First-principles data

At the DFT (LDA) level, CeOS (F-43m) (remark: doubtful) shows a total (electronic + ionic) dielectric constant of 54.2.

At the PET-OMAD-S (machine-learned potential) level, Al₂CuAg (P2/m) (-2.4% biaxial strain in the (001) plane) shows a minimum optical phonon frequency ω_min at the Γ point (imaginary modes negative) of 95.04 cm⁻¹.

According to SCAN, wurtzite AlAs (P63mc) has a V/N of 22.8 Å³/atom. In experiments on AlAs (F-43m), the volume is 22.67 Å³/atom (diffraction).

At the SCAN level, LaRhGe3 (I4mm) (+2.4% biaxial strain in the (110) plane) shows an electronic density of states near the Fermi level (within about 0.2 eV) of 0.304 states/eV per atom.

According to DFT-PBEsol, Zn₃HgSe₂Te₂ (Pmm2) (+1% uniaxial strain along [100]) has a lattice parameter a of 4.253 angstrom, a cell length b of 4.231 angstrom, a unit-cell parameter c of 11.90 angstrom, a theoretical density of 6.283 g/cc, a mean NN distance of 2.542 angstrom and a distance from zinc to the closest atom in its first coordination shell of 2.486 angstrom.

According to DFT-PBE, TaYO₄ (C2/m) (-3% uniaxial strain along [100]) has a V/N of 15.4 Å³/atom. Experimentally, unstrained TaYO4 (P2/c) has a volume of 12.21 Å³/atom (diffraction).

At the DFT-r2SCAN level, Sc2O3 (R-3) shows a formation energy of -3.78 eV atom⁻¹. In the lab, Sc2O3 (Ia-3) shows a formation enthalpy of -1905 kJ/mol.

At the DFT-PBEsol level, V₃Te₄ (C2/m) (on the lattice of V3Se4) shows an electronic density of states near the Fermi level (within about 0.2 eV) of 0.726 states/eV per atom.

At the RPBE level, Ge₂ZrTiO₆ (Fm3̄m) shows a computed direct gap Eg,dir of 1.631 eV.

At the r²SCAN+rVV10 level, a sheet of WSeTe (+1.2% biaxial strain in its plane) shows a VBM depth below vacuum of 5.03 eV.

According to LDA+SOC, ordered Sn₀.₆₂₅Si₀.₃₇₅ (P3m1) (at 2 GPa) has a computed Eg of 0.00 eV.

According to DFT-PBE, CuAu₂Co (C2/m) (at 6 GPa) has a total magnetic moment per atom of 0.43 μB/atom.

According to PBE+D3(BJ), Rb5PBr2 (P4/mmm) has a theoretical density of 2.582 g/cc, a mean NN distance of 3.360 angstrom, a lattice parameter a of 6.030 angstrom, a unit-cell parameter c of 10.93 angstrom and an avg. NN distance at the Br site (5 neighbors) of 3.318 angstrom.

At the MACE-MPA-0 (machine-learned potential) level, SnCdO₃ (C2/m) (-1% biaxial strain in the (010) plane) shows an elastic strain energy of 1.774 meV per atom and a mean in-plane stress (negative in compression) of -1.974 GPa.

According to DFT-PBE, Pb2Hg3S4Se (Imm2) has a formation energy of -0.36 eV atom⁻¹.

According to PBE+D3(BJ), MoWS₂Se₂ (P3m1) (-1.2% biaxial strain in the (0001) plane) (remark: without LO-TO splitting) has a maximum zone-center phonon frequency (no LO-TO splitting) of 443 cm⁻¹.